DFT results

formula, symmetry, theory, result, experiment
zinc-blende GaSb, F-43m, PBE, shear modulus (Hill average) 27.74 GPa; Young's modulus (Hill average) 69.20 GPa; elastic constant C11 72.61 GPa; elastic constant C12 32.10 GPa; elastic constant C44 34.25 GPa; Poisson's ratio (Hill average) 0.247, "shear modulus = 34 GPa (polycrystal, 298 K), Young's modulus = 76 GPa (sphalerite), C11 = 88.39 GPa (298 K, ultrasonic wave velocities), C12 = 40.4 GPa (cubic, 298 K), C44 = 43.3 GPa (zincblende, single crystal), Poisson's ratio = 0.31 (zincblende)"
hexagonal CHfTiW, P-6m2, PET-OMAD-S (machine-learned potential), formation energy -0.32 eV per atom, -